Calculated properties

Within DFT (PBEsol), a 2D slab of TiSSe (space group #186) (layer count 2) (remark: doubtful) is found to have an electron affinity (EA) of 5.79 eV.
A 2D slab of Ga<sub>3</sub>Te<sub>2</sub>Se was studied in PBE+D4 (remark: doubtful), where its electron affinity (EA) equals 3.37 eV.
The (11-20) surface plane of ordered In<sub>0.5</sub>Al<sub>0.5</sub>P (space group #160) (6.0 Å thick layer) was studied in r²SCAN+rVV10, where its electron affinity (EA) equals 4.77 eV.
The (100) surface plane of AuPS<sub>4</sub> (space group #82) (13.1 Å thick layer) was studied in vdW-DF-cx, where its electron affinity (EA) equals 5.31 eV.
The (11-20) surface plane of MgGeN<sub>2</sub> (space group #156) (8.1 Å thick layer) was studied in PBE+D3(BJ), where its electron affinity (EA) equals 4.08 eV.
The (010) surface plane of cotunnite (PbCl<sub>2</sub>) (4.5 Å thick layer) was studied in DFT (PBE), where its electron affinity (EA) equals 3.95 eV.
Within revTPSS, the (11-20) surface plane of BAlP<sub>2</sub> (space group #160) (3.5 Å thick layer) is found to have an electron affinity (EA) of 4.02 eV.
The (001) surface of LuN (space group Fm-3m) (9.4 Å film) was studied in TPSS, where its electron affinity (EA) equals 2.94 eV.
Within DFT (PBEsol), the (110) surface plane of rocksalt SnSe (8.4 Å thick layer) is found to have an electron affinity (EA) of 3.95 eV. In experiments on SnSe (orthorhombic (GeS-type, Pnma)), the electron affinity is 4.03 eV ((100) face, photoemission plus optical absorption).
Ti incorporated on the Bi sublattice in a sheet of BiSbSe<sub>3</sub> (1 out of 4) was studied in hybrid DFT (HSE06) (remark: doubtful: the run may have ended in a false, metastable or unconverged electronic or spin state), where its electron affinity (EA) equals 4.59 eV.
A P substitutional in a sheet of C (5.56% P substitution) was studied in DFT (PBE), where its electron affinity (EA) equals 4.37 eV.
Within DFT (PBEsol), the (100) surface plane of In<sub>2</sub>Al<sub>3</sub>P<sub>4</sub>As (space group #44) (4.0 Å thick layer) is found to have an electron affinity (EA) of 3.74 eV.